DFT results

* AgCuS (space group Pnma): PET-OMAD-S (machine-learned potential) volume 16.8 A^3/atom; vs experiment: AgCuS (Pmc21): volume = 17.58 Å³/atom (13 K, diffraction)
* B₇N₄P₃ (space group #160), -0.75% (0001) biaxial strain: PET-MAD-S 1.6 (machine-learned potential) volume 8.2 A^3/atom